{"formula": "NiCo3Fe3", "sg": "I4mm", "case": "+2.4% (110) biaxial strain", "xc": "DFT (r2SCAN)", "net magnetic moment μ [μ_B/atom]": 2.07}
{"formula": "FeTa", "sg": "Pm-3m", "case": "up-up-down-down spin configuration", "xc": "hybrid DFT (HSE06)", "net magnetic moment μ [μ_B/atom]": 0.00}
{"formula": "hexagonal Gd2O2S", "sg": "P-3m1", "case": "+1.5% biaxial strain in the (11-20) plane", "xc": "DFT (r2SCAN)", "net magnetic moment μ [μ_B/atom]": 2.80}
{"formula": "Ti2VSSe5", "sg": "P3m1", "case": "on the lattice of Hf2VSSe5", "xc": "DFT-LDA", "net magnetic moment μ [μ_B/atom]": 0.12}
{"formula": "MnNiSb2O8", "sg": "Cmmm", "xc": "DFT-LDA", "net magnetic moment μ [μ_B/atom]": 0.41}
{"formula": "Sn3Np", "sg": "P4/mmm", "xc": "DFT (r2SCAN)", "net magnetic moment μ [μ_B/atom]": 0.00}
{"formula": "Ni7PtCuFe3", "sg": "Pmmm", "xc": "DFT (PBEsol)", "net magnetic moment μ [μ_B/atom]": 1.12}
{"formula": "Fe5Ge2", "sg": "Ibam", "case": "-1% (001) biaxial strain", "xc": "hybrid DFT (HSE06)", "net magnetic moment μ [μ_B/atom]": 1.93}
{"formula": "NiRuMo2Si2", "sg": "F-43m", "xc": "DFT (PBEsol)", "net magnetic moment μ [μ_B/atom]": 0.09}
{"formula": "PuSb", "sg": "P63/mmc", "xc": "DFT (PBEsol)", "net magnetic moment μ [μ_B/atom]": 2.51, "experiment": "PuSb (Fm-3m): saturation moment per atom 0.34 μB (single crystal, 5 K, SQUID magnetization)"}
{"formula": "FeRh", "sg": "I4_1/amd", "xc": "DFT (PBEsol)", "net magnetic moment μ [μ_B/atom]": 1.28, "experiment": "FeRh (CsCl-type, Pm-3m): saturation moment per atom 1.85 μB (polycrystal, 52.0 at.% Rh; high-temperature ferromagnetic phase, extrapolated to 0 K, magnetization)"}
{"formula": "Cu3Pt2Co2", "sg": "C2/m", "case": "biaxially strained by +1.5% in the (001) plane, cell otherwise fixed", "xc": "hybrid DFT (HSE06)", "net magnetic moment μ [μ_B/atom]": 0.70}